Calculated properties

orthorhombic SrSn4SeS4 (Imm2) by DFT (PBEsol) => volume 25 Å³ per atom
Cu2SiO3 (Cmc21) by HSE06 hybrid DFT => calculated band gap 2.9 eV
Ga2AlN3 (P3m1), at 10 GPa by r2SCAN meta-GGA (remark: without LO-TO splitting) => top optical phonon 811 cm⁻¹
monoclinic Ba2Fe2Rh2BiAs3 (C2) by DFT (PBEsol) => elastic Debye temperature 255.6 K
Mg5STe4 (R3m) by r2SCAN meta-GGA => mean electron mass 0.28 electron masses
rhombohedral ordered PbS0.4Se0.4Te0.2 (R3m), [0001] axis strained uniaxially by +1% by DFT (PBEsol) => energy relative to the unstrained cell 0.418 meV/atom, uniaxial stress, positive in tension 0.479 GPa
cubic nickel mononitride (F-43m) by r2SCAN meta-GGA => calculated band gap 0.0 eV
cubic ordered TaW0.5Mo0.5 (Fm-3m) by HSE06 hybrid DFT => density of states within about 0.2 eV of the Fermi level 0.659 states/eV per atom, mean Fermi velocity 7.341 10⁵ m/s
rhombohedral SrCaPtAl (R3m) by r2SCAN meta-GGA => density 4.582 g/cm³, mean distance to the nearest neighbour 2.860 Å, lattice constant a 4.302 Å, lattice constant c 23.73 Å, mean distance from the Sr site to its 6 nearest neighbours 3.322 Å
orthorhombic LaYMo2N6 (Amm2) by HSE06 hybrid DFT => calculated smallest direct gap 1.985 eV
tetragonal Ti4WRu3 (P4/mmm) by DFT (PBEsol) => volume 14 Å³ per atom
orthorhombic Y2WN4 (Fddd) by DFT (PBEsol) (remark: without LO-TO splitting) => top optical phonon 923 cm⁻¹
triclinic NaAg2BiBr3Cl3 (P1) by r2SCAN meta-GGA (remark: without LO-TO splitting) => top optical phonon 229 cm⁻¹
orthorhombic BaSnSSe (Pmm2) by HSE06 hybrid DFT => calculated band gap 0.8 eV
9R-barium ruthenate (R-3m), [1-100]–[11-20] shear strain: +1.8% by PET-OMat-S (machine-learned potential) (remark: without LO-TO splitting) => top optical phonon 590 cm⁻¹ [expt.: unstrained BaRuO3 (9-layer polytype, R-3m): highest zone-centre phonon 625 cm⁻¹ (single crystal, 300 K, Raman scattering)]
rhombohedral BSiAsN4 (R3) by TM => hole mass (harmonic mean over directions) 1.307 m_e
tetragonal Ca4BiTeSBr (I-4m2) by BEEF-vdW => bulk modulus 34 GPa
L12 AuAg3 (Pm-3m) by DFT-LDA => calculated band gap 0.0 eV
orthorhombic cadmium metaborate (Cccm) by DFT (PBEsol) (remark: doubtful) => hole mass (harmonic mean over directions) 1.689 m_e
orthorhombic Sr2MgSbAs (Cmc21) by AK13 => calculated band gap 1.9 eV
tetragonal WRuNi2 (P4/mmm) by DFT (PBEsol) => elastic Debye temperature 461.1 K
orthorhombic ordered Hf0.75Ti0.25Ir (Imm2), biaxially strained by -0.5% in the (100) plane by r2SCAN meta-GGA => lowest optical phonon at the zone centre (negative if imaginary) 56.07 cm⁻¹
YHBrI (P63mc) by MGGAC => calculated smallest direct gap 4.128 eV
Ga3AlP2As2 (Fmm2) by DFT (PBEsol) => volume 21 Å³ per atom